Simulation summary

Calculations on CaNiO2 [P4/mmm] (at 4 GPa) with DFT (r2SCAN) yield a lattice constant a of 3.738 Å, a lattice constant c of 3.158 Å, a density of 4.921 g/cm³ and a mean distance to the nearest neighbour of 2.013 Å.
With vdW-DF-cx, we obtain for Cd3CaO4 [Cmmm] a computed band gap of 0.15 eV.
With hybrid DFT (HSE06), we obtain for V3Al [Cmcm] a density of states within about 0.2 eV of the Fermi level of 0.261 states/eV per atom, a shear modulus (Hill average) of 81.81 GPa, a Young's modulus (Hill average) of 212.9 GPa, a Poisson's ratio (Hill average) of 0.301, a longitudinal speed of sound in a polycrystal of 7.221 km/s and a transverse speed of sound in a polycrystal of 3.851 km/s.
Calculations on a free-standing 2D crystal of ordered Hf0.8Zr0.2Se2 (+0.75% in-plane biaxial strain) with DFT (PBEsol) yield an electron affinity of 5.05 eV.
With HISS, we obtain for Fe2WCSn [P4/mmm] ((001) in-plane biaxial strain of +2%, no out-of-plane cell relaxation) a computed band gap of 0.00 eV.
With DFT (r2SCAN), we obtain for rock salt mercury(II) selenide a density of states within about 0.2 eV of the Fermi level of 0.499 states/eV per atom, a mean Fermi velocity of 6.159 10⁵ m/s and an energy relative to the P63/mmc structure of 29.64 meV/atom.
Calculations on Sn2Cd3SeTe4 [Cm] with M06-SX yield a computed band gap of 1.23 eV.
Calculations on C3H6N8 [P-1] (+2% equibiaxial strain in (001)) with r²SCAN+D3(BJ) yield an energy relative to the unstrained cell of 0.825 meV/atom and a mean in-plane stress, positive in tension of 0.776 GPa.
With PET-OMat-S (machine-learned potential), we obtain for VCrFe4 [F-43m] a shear modulus (Hill average) of 89.30 GPa, a Young's modulus (Hill average) of 220.6 GPa, an elastic constant C11 of 228.9 GPa, an elastic constant C12 of 93.60 GPa, an elastic constant C44 of 107.5 GPa and a Poisson's ratio (Hill average) of 0.235.
With DFT (PBEsol), we obtain for strontium digallide (SrGa2) [P6/mmm] (uniaxial strain ∥ [1-100]: +4.5%, transverse dimensions constant) a density of states within about 0.2 eV of the Fermi level of 0.490 states/eV per atom, a mean Fermi velocity of 5.126 10⁵ m/s and a uniaxial stress, positive in tension of 4.704 GPa.
With PET-OMat-S (machine-learned potential), we obtain for TiTaGe2Si2 [F222] a volume of 15.4 Å³/atom.
Calculations on KVN2 [Fd-3m] with DFT (PBEsol) yield a formation energy of -0.83 eV/atom.
Calculations on SrAg5 [F-43m] with DFT-LDA yield a volume of 19.2 Å³/atom. Experiment gives SrAg5 (P6/mmm) a volume of 21.47 Å³/atom (diffraction).
Calculations on Ag2BiPO6 [C2/m] with PET-MAD-S 1.6 (machine-learned potential) (remark: without LO-TO splitting) yield a highest zone-center phonon of 1062 cm-1.
With HISS, we obtain for Nb3MoAl2B2 [P3m1] a computed band gap of 0.00 eV.
Calculations on ordered ZrTa1.5Nb0.5N [P4mm] with r²SCAN+SOC yield a density of states within about 0.2 eV of the Fermi level of 0.613 states/eV per atom.
Calculations on TiTa2WS8 [P2/m] with HSE06+D3(BJ) yield a volume of 17.5 Å³/atom.
With DFT (PBEsol), we obtain for InLaS2 [R-3m] a density of states within about 0.2 eV of the Fermi level of 0.449 states/eV per atom and a mean Fermi velocity of 5.264 10⁵ m/s.
With WC, we obtain for YScAu2Si2 [P3m1] a density of states within about 0.2 eV of the Fermi level of 0.495 states/eV per atom.
Calculations on delafossite ScCuO2 [R-3m] ((11-20) in-plane biaxial strain of +4.5%, no out-of-plane cell relaxation) with DFT (r2SCAN) yield an electron effective mass of 0.69 m_e.
Calculations on TaW3SSe7 [P3m1] with GFN1-xTB (tight binding) (remark: without LO-TO splitting) yield a highest zone-center phonon of 415 cm-1.
Calculations on WMo4Si3 [I4/mcm] with PET-MAD-S 1.6 (machine-learned potential) yield a formation energy of -0.36 eV/atom.
With MS1, we obtain for BeAg2SiS4 [C2] (C2 ordering) (remark: doubtful: it includes the strain energy of another functional's geometry) a formation energy of -0.47 eV/atom.
With DFT (PBEsol), we obtain for ordered Zn2.5Cd0.5BPO7 [P1] an electron effective mass of 0.44 m_e.